* orthorhombic silver fluoride AgF (Pmmn): r²SCAN calculated E_gap 0.00 eV [measured: AgF (Fm-3m): band gap = 2.8 eV (4.8 K)]
* triclinic C10H26IKN2O6 (P-1): HSE calculated E_gap 5.95 eV
* monoclinic PtGeO4 (P2/m): HSE calculated E_gap 1.41 eV
* monoclinic InCrB2F8 (C2/m): HSE calculated E_gap 1.19 eV